Simulation summary

* HfZr₂Au (space group P4/mmm, tetragonal): HSE06 bulk elastic modulus 115 GPa
* α-ZnP₂: MACE-MPA-0+D3(BJ) (machine-learned potential) volume per atom 19.3 Å³/atom [experiment: volume 19.99 Å³/atom (diffraction)]
* MgLa₂InN (space group P4/mmm, tetragonal): PET-OMat-S (machine-learned potential) lowest optical phonon frequency at Γ (imaginary shown as negative) 60.86 cm⁻¹
* Pt₂IrZn (space group Cmmm, orthorhombic), using the Pt₂NiZn cell parameters: HSE12s computed E_gap 0.00 eV